{"formula": "Bi₂IrCoO₆", "sg": "#99", "xc": "rev-vdW-DF2", "mean atomic volume [Å^3/atom]": 12.3}
{"formula": "GeSiC2", "sg": "R3m", "case": "at 2 GPa", "xc": "PBE+D3(BJ)", "change in cell volume [%]": -23.34}
{"formula": "GeSb₂S₄", "sg": "#119", "xc": "DFT-PBE", "formation energy [eV per atom]": -0.15}
{"formula": "GaAlNAs", "sg": "#160", "case": "+1.5% biaxial strain in the (0001) plane", "xc": "DFT-r2SCAN", "unit cell dimension a [angstrom]": 3.644, "c lattice constant [angstrom]": 17.70, "D_calc [g/cc]": 4.544, "mean nearest-neighbor separation [angstrom]": 2.068, "distance from aluminum to the closest atom in its first coordination shell [angstrom]": 1.871, "longest Al–X distance (X = first-shell neighbor) [angstrom]": 1.871}
{"formula": "SiSI₂", "sg": "#12", "case": "+3% uniaxial strain along [010], other dimensions held", "xc": "DFT-PBE", "computed band gap [eV]": 0.00}
{"formula": "CoNiCuSn", "sg": "#11", "case": "+1.5% uniaxial strain along [001], other dimensions held", "xc": "DFT-PBE", "mean nearest-neighbor separation [angstrom]": 2.576, "distance from nickel to the closest atom in its first coordination shell [angstrom]": 2.549, "longest Ni–X distance (X = first-shell neighbor) [angstrom]": 2.954}
{"formula": "AgZr₂", "sg": "#65", "xc": "MEAM (force field)", "mean atomic volume [Å^3/atom]": 21.1, "observed": "AgZr2 (I4/mmm): volume = 21.08 Å³/atom (diffraction)"}
{"formula": "KEuHfNbO₆", "sg": "#129", "xc": "HSEsol", "magnetic moment per atom [μB/atom]": 0.70}